Simulation summary

cubic Al4Pd4Ca3 (I-43m) by r2SCAN → cell volume per atom 21 Å^3/atom
orthorhombic CuHo2B8O16 (Pbam) by r2SCAN → cell volume per atom 10 Å^3/atom [experiment: volume 9.81 Å³/atom (diffraction)]
cubic PbCa3 (Pm-3m) by r2SCAN → cell volume per atom 32 Å^3/atom
rhombohedral PuTl2RbI6 (R3) by r²SCAN+U → cell volume per atom 50 Å^3/atom
C8H14O6 (P21) by r²SCAN+rVV10 → cell volume per atom 8 Å^3/atom
monoclinic NpCd2I8 (C2/m) by r²SCAN+rVV10 → cell volume per atom 42 Å^3/atom
monoclinic TlNaKI3 (P21/m) by r²SCAN+rVV10 → cell volume per atom 40 Å^3/atom
orthorhombic CoCsO2 (Cmce) by r²SCAN+U → cell volume per atom 19 Å^3/atom
monoclinic Ag2Co3La8 (P2/m) by r2SCAN → cell volume per atom 30 Å^3/atom
cubic AlCuIrSc (F-43m) by r2SCAN → cell volume per atom 15 Å^3/atom
tetragonal AlFe4Hf3 (P4/mmm) by r2SCAN → cell volume per atom 15 Å^3/atom
tetragonal Ga3Au4ScSr2 (P-4m2) by r2SCAN → cell volume per atom 22 Å^3/atom
MgRhCuGa (Pmmm) by r2SCAN → cell volume per atom 14 Å^3/atom
tetragonal Pt9NbTi2 (P4/mmm) by r2SCAN → cell volume per atom 15 Å^3/atom
SrLa4Si3O13 (P63) by r2SCAN → cell volume per atom 14 Å^3/atom
C11H7Cl3N2O (P-1) by r²SCAN+rVV10 → cell volume per atom 12 Å^3/atom [experiment: volume 12.67 Å³/atom (294 K, diffraction)]
tetragonal SnPtMg2La (I4mm) by r2SCAN → cell volume per atom 24 Å^3/atom
orthorhombic YbTm2S4 (Pnma) by r2SCAN → cell volume per atom 22 Å^3/atom
tetragonal InMn4Zr5 (P4/mmm) by r2SCAN → cell volume per atom 20 Å^3/atom
tetragonal IrRbCs2O4 (I-4m2) by r2SCAN → cell volume per atom 22 Å^3/atom
ScPd3Ga3 (R-3) by r2SCAN → cell volume per atom 16 Å^3/atom
trigonal Rh3ZrMg2 (P-3m1) by r2SCAN → cell volume per atom 16 Å^3/atom
triclinic La3CI5 (P-1) by r²SCAN+rVV10 → cell volume per atom 38 Å^3/atom
Ca2Ge3O8 (C2/m) by r2SCAN → cell volume per atom 12 Å^3/atom